DFT results

Crystal  Symmetry  System  lab value  Theory  Remark  Result
AgAlSTe  I212121, #24  substitutional Br impurity at the Te site (Br_Te), 1 in every 8 substituted  -  r²SCAN-L  -  computed widest gap near the Fermi level 1.018 eV; computed gap between filled and empty levels 0.000 eV
alpha-gallium oxide  -  substitutional vanadium impurity at the Ga site, 1 in every 16 substituted  undoped Ga2O3 (α, corundum, R-3c): band gap 5.1 eV  HSE06  doubtful  computed widest gap near the Fermi level 3.020 eV
barium metavanadate (BaV2O6)  C2/m, #12  -  -  r2SCAN  -  computed widest gap near the Fermi level 3.219 eV; computed gap between filled and empty levels 3.219 eV
Ge7SSe5Te  Cm  -  -  HSE06  -  computed widest gap near the Fermi level 0.444 eV; computed gap between filled and empty levels 0.444 eV
CuPbAsO4  P-1, #2  neutral O self-interstitial (O_i), 28 atoms per supercell  -  PBEsol  -  computed widest gap near the Fermi level 1.204 eV; computed gap between filled and empty levels 0.230 eV
Mg2GeO4  Fd-3m  In substituting for Ge, 1 in 8  Mg2GeO4 (spinel, Fd-3m): optical gap 5.1 eV (film, spectroscopic ellipsometry)  LDA  -  computed widest gap near the Fermi level 3.114 eV; computed gap between filled and empty levels 0.000 eV
GaS  R-3m  Ti substituting for Ga, 12.5% Ti  GaS (3-layer polytype, R-3m): band gap 2.55 eV (film, room-temperature photoluminescence)  HLE17  doubtful  computed widest gap near the Fermi level 0.858 eV
Ga6Se5S  -  isolated sheet  -  HISS  -  computed widest gap near the Fermi level 3.312 eV; computed gap between filled and empty levels 3.312 eV
ordered Ga0.75Al0.25N  R3m, #160  -  Ga0.75Al0.25N (alloy): optical gap 4.2 eV (film, nanostructure, 10 K, approximate absorption edge, waveguide layer in GaN quantum dot heterostructure, photoluminescence excitation)  vdW-DF  -  computed widest gap near the Fermi level 2.442 eV; computed gap between filled and empty levels 2.442 eV
zincblende zinc sulfide  -  -  band gap 3.54 eV (sphalerite, 298 K)  sX-LDA  -  computed widest gap near the Fermi level 2.990 eV; computed gap between filled and empty levels 2.990 eV
LiZnCl3  Cmc21, #36  -  -  HSE06+D3(BJ)  -  computed widest gap near the Fermi level 5.894 eV; computed gap between filled and empty levels 5.894 eV
AgCu2PS4  Pmn21, #31  -  -  HSE06  -  computed widest gap near the Fermi level 2.492 eV; computed gap between filled and empty levels 2.492 eV
ZrGe2O6  C2/c, #15  substitutional Sn impurity at the Zr site (Sn_Zr), 1 in every 4 substituted  -  HSEsol  -  computed widest gap near the Fermi level 5.328 eV; computed gap between filled and empty levels 5.328 eV
Mo2SSe2Te  R3m  -  -  HSE06  -  computed widest gap near the Fermi level 0.804 eV; computed gap between filled and empty levels 0.804 eV
CdZn3Se3Te  R3m  Ga substituting for Cd, 1 in 4  -  HSE06  -  computed widest gap near the Fermi level 1.442 eV; computed gap between filled and empty levels 0.000 eV
InAl5PAs5  P3m1, #156  substitutional Sn impurity at the In site (Sn_In), 1 in every 4 substituted  -  r²SCANh  doubtful  computed widest gap near the Fermi level 0.952 eV; net spin moment of the cell 0.500 μB; largest spin moment on one atom 0.084 μB
YSc2In3N6  P4/mmm, #123  substitutional La impurity at the Y site (La_Y), 1 in every 4 substituted  -  HSE06  -  computed widest gap near the Fermi level 1.086 eV; computed gap between filled and empty levels 1.086 eV
La2NiPtO6  P21/c  -  -  HSE06  -  computed widest gap near the Fermi level 3.406 eV; computed gap between filled and empty levels 3.406 eV; largest spin moment on one atom 1.718 μB
beryllium diphosphide (BeP2)  C2/c, #15  substitutional B impurity at the Be site (B_Be) (site 2 of 2), 1 in every 8 substituted  -  r2SCAN  -  computed widest gap near the Fermi level 0.635 eV; computed gap between filled and empty levels 0.000 eV
ordered AlP0.75As0.25  P-4m2, #115  substitutional Si impurity at the Al site (Si_Al) (next to 4 P), 1 in every 16 substituted  -  HSE06  -  computed widest gap near the Fermi level 1.928 eV; computed gap between filled and empty levels 0.000 eV
MgZn5O6  P-4m2  -  -  LDA  -  computed widest gap near the Fermi level 1.175 eV; computed gap between filled and empty levels 1.175 eV
cesium auride oxide (Cs3AuO)  P63/mmc, #194  -  -  HSE06  -  computed widest gap near the Fermi level 2.409 eV; computed gap between filled and empty levels 2.409 eV
Mg3MnN3  P-3, #147  neutral Mg self-interstitial (Mg_i), 42 atoms per supercell  -  HSE06  -  computed widest gap near the Fermi level 0.652 eV; computed gap between filled and empty levels 0.181 eV; net spin moment of the cell 0.000 μB; largest spin moment on one atom 2.277 μB
Sr5Bi2O2  P4/mmm, #123  -  -  PBE0  -  computed widest gap near the Fermi level 1.889 eV; computed gap between filled and empty levels 1.889 eV